Calculated properties

According to BLYP, CSi (space group R3m, no. 160) (at 9 GPa) has a DOS near EF (about ±0.2 eV) of 0.138 states/eV per atom. At the PBEsol level, MgO3Sn (space group R32, no. 155) shows a me* of 0.26 mₑ. At the GLLB-SC level, NaBiSn2O6 (space group P4mm) (remark: doubtful) shows a reciprocal of the direction-averaged inverse hole effective mass of 1.970 mₑ. According to MACE-MPA-0 (machine-learned potential), Hf2N4NbZr (space group Cmmm, no. 65) (-1.2% uniaxial strain along [010]) has an atomic volume of 11.6 Å3/atom. According to r2SCAN, BaF5V (space group Pmma, no. 51) has a max. atomic spin moment ms of 1.870 μB. According to PBE, NNbO (space group I4_1md, no. 109) (+1% uniaxial strain along [110]) has a mean ε_trans of -0.423 %. According to GFN1-xTB (tight binding), As4Ga3In (space group Amm2, no. 38) (+4.5% biaxial strain in the (001) plane, other dimensions held) has a strain energy of 35.76 meV per atom and a half-trace of the in-plane stress tensor (compression negative) of 4.709 GPa. At the PBE0@PBE level, a freestanding sheet of Bi2P2S3SeTe2 shows a calculated energy gap of 2.10 eV. At the BLYP level, Ca3SrNb2O9 (space group P-3m1) (remark: doubtful) shows a reciprocal of the direction-averaged inverse hole effective mass of 1.843 mₑ. At the LAK level, La2CH2 (space group I-4m2, no. 119) (at 2 GPa) shows a calculated energy gap of 0.00 eV. At the PET-MAD-S 1.6 (machine-learned potential) level, In2N4ScY (space group Pmmm, no. 47) (+1% uniaxial strain along [001]) (remark: without LO-TO splitting) shows a highest Γ-point phonon frequency of 577 1/cm. At the SevenNet-l3i5 (machine-learned potential) level, Cu3Au-type Ag3Au shows a modulus of rigidity (Hill average) of 21.93 GPa, a Hill-averaged Young's modulus of 61.49 GPa, an elastic stiffness constant C11 of 125.2 GPa, an elastic stiffness constant C12 of 94.58 GPa, an elastic stiffness constant C44 of 27.91 GPa and a VRH Poisson's ratio of 0.402. According to PBEsol, Ge3Sn (space group Cmmm, no. 65) has an atomic volume of 21.1 Å3/atom. At the PET-MAD-S 1.6+D3(BJ) (machine-learned potential) level, F8GePb (space group C2/m, no. 12) shows an atomic volume of 13.0 Å3/atom. At the r2SCAN level, K2Se5Sn2 (space group C2/c, no. 15) (at 3 GPa) shows a cell parameter a of 11.30 Å, a b of 7.774 Å, a unit-cell parameter c of 11.89 Å, a theoretical density of 4.750 g cm⁻³, a mean distance to the closest neighbouring atom of 2.691 Å and a smallest first-neighbour distance of potassium of 3.175 Å. At the PBEsol level, TaWCo6 (space group P4/mmm) (+1.6% biaxial strain in the (001) plane) shows a DOS near EF (about ±0.2 eV) of 0.990 states/eV per atom, a strain energy of 7.904 meV per atom and a half-trace of the in-plane stress tensor (compression negative) of 6.818 GPa. According to WC, YAlO3 (space group R32) (+2.4% uniaxial strain along [1-100], other dimensions held) (remark: doubtful) has a reciprocal of the direction-averaged inverse hole effective mass of 1.704 mₑ. According to PBE+D3(BJ), InScSe2Te (space group R3m, no. 160) (remark: doubtful: the gap is so narrow that the bands may be inverted) has a me* of 0.40 mₑ. At the PBEsol level, InGa3Sb4 (space group P3m1) shows a ΔEf of -0.08 eV atom⁻¹. At the rigid-ion Morse (force field) level, MgZnSc4O8 (space group F-43m) shows an atomic volume of 11.9 Å3/atom. At the PBEsol level, HfN3NbZr (space group I4mm, no. 107) (+2% biaxial strain in the (110) plane) shows a strain energy of 17.28 meV per atom and a half-trace of the in-plane stress tensor (compression negative) of 11.98 GPa. At the rigid-ion Morse (force field) level, tetragonal perovskite BaO3Ti (-2% biaxial strain in the (110) plane) (remark: doubtful) shows an atomic volume of 12.5 Å3/atom. Experiment gives unstrained BaO3Ti (P4mm) a volume of 12.86 Å³/atom (diffraction). According to LAK, CaNb2O6Sr (space group P4/mmm, no. 123) (remark: doubtful) has a DOS near EF (about ±0.2 eV) of 0.254 states/eV per atom. At the MACE-MPA-0 (machine-learned potential) level, ZnAu2PbSn2 (space group R3m) shows a ΔEf of -0.12 eV atom⁻¹.